Computed values

Compound	Symmetry	Case	Method	Remark	Result	experiment
MnGa	Cmcm	-	DFT (LDA)	-	mean density of states in a window of roughly ±0.2 eV centred on EF 0.677 states/eV per atom; average electron speed at the Fermi level 3.291 10⁵ m/s; spin polarization near the Fermi level -18.12 %; largest local magnetic moment (spin contribution) 2.652 Bohr magnetons	-
calcium sulfate	Pmn21	-	DFT-PBEsol	-	computed energy gap 5.88 eV	-
BeZn2SeTe2	P3m1	-	DFT-PBEsol	-	mean atomic volume 24.0 Å³ per atom	-
CaHN	Ama2	-	PET-OMat-S (machine-learned potential)	-	mean atomic volume 11.2 Å³ per atom	-
CoNi2Ga	P4/mmm	-	MACE-MPA-0 (machine-learned potential)	without LO-TO splitting	highest optical phonon frequency at Γ 249 1/cm	-
SrCaLa4In2N2	I4/mmm	+3.6% uniaxial strain along [110], other dimensions held	DFT-r2SCAN	-	mean density of states in a window of roughly ±0.2 eV centred on EF 0.368 states/eV per atom; total energy per atom referenced to zero strain 11.99 meV atom⁻¹; tension-positive uniaxial stress 3.798 GPa	-
Hf2RuZn	Fm-3m	-	DFT-PBEsol	-	enthalpy of formation -0.37 eV atom⁻¹	-
Cd8S2Te5Se	P1	-	HISS	-	directionally averaged hole effective mass (harmonic mean) 0.356 m₀; energy relative to the composition-weighted average of Cd4SSe3 and Cd4STe3 in their Pmn21 forms 3.559 meV atom⁻¹	-
Y3TaSe7	Cmcm	-	DFT-HSE06	-	computed energy gap 1.11 eV	-
Ag2InGaO4	P-6m2	-	r²SCAN+D3(BJ)	-	electron band mass 0.34 m₀	-
tin monosulfide	Pnma	-1.2% uniaxial strain along [001]	CHGNet 0.3.0 (machine-learned potential)	doubtful: it relaxed to a cell whose proportions differ from the given one's by over 8%	mean atomic volume 25.7 Å³ per atom	unstrained SnS (Pnma): volume = 24.19 Å³/atom (diffraction)
ordered Sn0.5Ge0.5Te2	P-42c	-	DFT (LDA)	-	enthalpy of formation 0.02 eV atom⁻¹	-
RaAlInBr6	R3	-	B1WC	-	computed energy gap 4.16 eV	-
L12 Pd3Sn	Pm-3m	+1.5% biaxial strain in the (111) plane, other dimensions held	DFT-PBEsol	without LO-TO splitting	highest optical phonon frequency at Γ 193 1/cm	-
MgRuNiAl	F-43m	-	PET-OMat-S (machine-learned potential)	-	VRH shear modulus G 80.52 GPa; Hill-averaged Young's modulus 203.9 GPa; elastic constant C11 230.1 GPa; elastic constant C12 103.0 GPa; elastic constant C44 94.36 GPa; Poisson's ratio (Hill) 0.266	-
Cu2TlAlS4	I-42m	-	HSE12s	-	mean atomic volume 20.4 Å³ per atom	-
NaLi2YP2	P-3m1	-	DFT-HSE06	-	computed energy gap 1.08 eV	-
K2SnTaO6	Fm-3m	-	SevenNet-l3i5 (machine-learned potential)	-	mean atomic volume 13.7 Å³ per atom	-
SrCaWMoO8	I-4	-	DFT-HSE06	-	mean atomic volume 14.0 Å³ per atom	-
Ca2AuGa	Fm-3m	-	DFT-PBEsol	-	mean atomic volume 23.1 Å³ per atom	-
SrCa3Mg6Ga2	R3m	-	DFT-r2SCAN	-	mass density 2.582 g/cc; nearest-neighbor distance averaged over all atoms 3.185 Å; lattice parameter along the a axis 6.068 Å; lattice parameter c 29.84 Å; mean interatomic distance between calcium and its 16 nearest neighbouring atoms 3.596 Å; mean interatomic distance between strontium and its 16 nearest neighbouring atoms 3.621 Å	-
MoAl4	I4/m	-	DFT-PBEsol	-	bulk resistivity × MFP, c direction 23.43 10⁻¹⁶ Ω m²	-
MgBeCd4Se2Te4	C2	+1% uniaxial strain along [010]	DFT-r2SCAN	without LO-TO splitting	highest optical phonon frequency at Γ 404 1/cm	-
ordered In0.5Al0.5Sb	R3m	+1.6% uniaxial strain along [11-20]	optB86b-vdW	doubtful: the gap is so narrow that the bands may be crossed or inverted	computed energy gap 0.12 eV	-